Ca5Si2N6 (11-1) [C2/m, no. 12], terminated by Ca (out of CaN), with N (out of CaN) and Si beneath, from the bulk band edges by HSE06 → IP 3.33 eV
CaAl4O7 [C2/c], (100) surface, ending in O over Al, from the bulk band edges by r2SCAN → IP 6.85 eV
Cu2MgSiS4 [I-42m], (001) surface, ending in half a plane of Cu over 2 S, from the bulk band edges by r2SCAN → IP 4.98 eV
wilhelmkleinite (ZnFe2As2O10H2), (010)-oriented surface, O-terminated, with FeAsO3H beneath, from the bulk band edges by HSE06 → IP 9.26 eV
SnMn2Sr2O8 (100) [C2/m, no. 12], Sr-terminated, with 4 O beneath, from the bulk band edges by r2SCAN+U → IP 2.70 eV
Sn2ZnMgAs4 (110) [I-4, no. 82], ZnSnAs2-terminated, with As beneath, from the bulk band edges by HSE06 → IP 5.47 eV
AgInTeSe [Cc], (010) surface, ending in Ag over InTeSe, from the bulk band edges by HSE06 → IP 5.65 eV
cubic SnSrO3 (100) [Pm-3m, no. 221], SnO2-terminated, with SrO beneath, from the bulk band edges by r2SCAN → IP 5.47 eV [experimental value: SnSrO3 (Pnma): ionisation energy = 7.923 eV (film, 11 nm, in situ UPS)]
Na3OCl [Pm-3m], (110) surface, ending in half a plane of Na over NaOCl, from the bulk band edges by HSE06 → IP 3.81 eV
α-cristobalite GeO2 [P41212], (100) surface, ending in GeO over O, from the bulk band edges by HSE06 → IP 9.95 eV
InGaO3 [R-3], (0001) surface, ending in Ga over 3 O, from the bulk band edges by HSE06 → IP 7.75 eV
WRb2Br6 (20-1) [C2/m, no. 12], RbBr3-terminated, with W beneath, from the bulk band edges by r2SCAN+U+rVV10 → IP 6.07 eV
Na2CsBO3 (110) [Pmmn, no. 59], terminated by a half layer of Cs, with Na beneath, from the bulk band edges by r2SCAN → IP 2.87 eV
MoO3 (010) [Cmcm, no. 63], O-terminated, with Mo beneath, from the bulk band edges by HSE06 → IP 9.00 eV [experimental value: MoO3 (Pnma): ionisation energy = 9.5 eV]
Cd2MgS3 (100) [Cmc21, no. 36], CdS-terminated, with MgS beneath, from the bulk band edges by HSE06 → IP 7.04 eV
cubic BaF2 [Fm-3m], (110) surface, ending in BaF2 over BaF2, from the bulk band edges by r2SCAN → IP 7.09 eV